r2SCAN run on rhombohedral AuSiAs (R3m, No. 160) finished: average volume per atom = 23 Å3/atom
r2SCAN+rVV10 run on hexagonal KZnAs (P6̄m2, No. 187) finished: average volume per atom = 26 Å3/atom [experimental value: KZnAs (P63/mmc): volume 26.43 Å³/atom (diffraction)]
r2SCAN run on Sr7LaPt2 (Cmmm) finished: average volume per atom = 45 Å3/atom
r2SCAN run on trigonal Li₃Be₂ZnAs₃ (P3m1, No. 156) finished: average volume per atom = 15 Å3/atom
r2SCANh run on rhombohedral Li₂InIrS₄ (R3̄m, No. 166) finished: average volume per atom = 17 Å3/atom
PBEsol run on Zr2InC MAX phase (P63/mmc) finished: average volume per atom = 18 Å3/atom
vdW-DF-cx run on trigonal SiTe₂ (P3̄m1, No. 164) finished: average volume per atom = 27 Å3/atom
r2SCAN+rVV10 run on B2 CaHg finished: average volume per atom = 26 Å3/atom
revTPSS run on rock-salt ScAs (Fm-3m) finished: average volume per atom = 20 Å3/atom [experimental value: volume 20.39 Å³/atom (diffraction)]
vdW-DF-cx run on trigonal ZrS₂ (P3̄m1, No. 164) finished: average volume per atom = 22 Å3/atom
r2SCAN+U run on Cu9Cd3O16 (P-4) finished: average volume per atom = 10 Å3/atom
r2SCAN run on orthorhombic Ta₅W₂Mo₂B₂ (Cmmm, No. 65) finished: average volume per atom = 15 Å3/atom
r2SCAN+U run on cubic LiAlCr₄O₈ (F4̄3m, No. 216) finished: average volume per atom = 10 Å3/atom
r2SCAN run on fcc Ga finished: average volume per atom = 18 Å3/atom [experimental value: Ga (Cmcm): volume 18.68 Å³/atom (257 K, diffraction)]
r2SCAN run on CdGe4As2 (I41/amd) finished: average volume per atom = 24 Å3/atom
r2SCAN run on Be2SnAs6 (C2/m) finished: average volume per atom = 22 Å3/atom